Simulation summary

AlGa3As2Sb2 in P3m1, -2% biaxial strain parallel to (11-20); r2SCAN; V/N 25 Å3/atom
GaAlIn2Se4 in P1; SevenNet-0 (machine-learned potential); V/N 29 Å3/atom
VCu2LiS4 in P-42m; HSE06; V/N 22 Å3/atom
4H-SnS2; r2SCAN+D3(BJ); V/N 23 Å3/atom
ZrPd2Sn in P63/mmc; optB86b-vdW; V/N 18 Å3/atom
α-Pt2Si; LDA; V/N 15 Å3/atom [experimental value: volume 15.49 Å³/atom (diffraction)]
W5MoNb4Ta2 in I4/mmm; r2SCAN+SOC; V/N 17 Å3/atom
B19 CdAu in Pmma; HSE06; V/N 19 Å3/atom [experimental value: volume 18.27 Å³/atom (diffraction)]
Cd2HgSTe2 in Imm2; r2SCAN; V/N 32 Å3/atom
Al2NiTa in P4/mmm; HSE06; V/N 14 Å3/atom
GaPSiSe in P3m1; r2SCAN+rVV10; V/N 22 Å3/atom
Ge6SSe4Te in P3m1; PBEsol; V/N 22 Å3/atom
Cd2Si2PSbAs2 in C2, uniaxial strain ε = +1% along [010]; PBEsol; V/N 24 Å3/atom
GaInCuAuSe4 in I-4; optB88-vdW; V/N 26 Å3/atom
beta-WB in Cmcm; TM; V/N 10 Å3/atom [experimental value: WB (I41/amd): volume 10.27 Å³/atom (diffraction)]
rock-salt MgSe in Fm-3m; PET-OMat-S (machine-learned potential); V/N 21 Å3/atom
Zr3N2 in R-3m, external pressure of 3 GPa; r2SCAN+SOC; V/N 14 Å3/atom
NiSiO3 in R3c; PBEsol; V/N 8 Å3/atom
InB3Sb4 in R3m, at 10 GPa; HSE06; V/N 19 Å3/atom
AlCo3W2 in Cmmm, -1.2% biaxial strain parallel to (001); HSE06; V/N 12 Å3/atom
TaW2Ti in C2/m; HSE06; V/N 16 Å3/atom
Ir6Ti4LaCa in I4/mmm; SCAN+rVV10; V/N 16 Å3/atom
Zn3CdSe2Te2 in R3m, uniaxial strain ε = +0.75% along [11-20]; Stillinger-Weber (force field); V/N 27 Å3/atom
Pt2RuFe in P4/mmm; BEEF-vdW; V/N 15 Å3/atom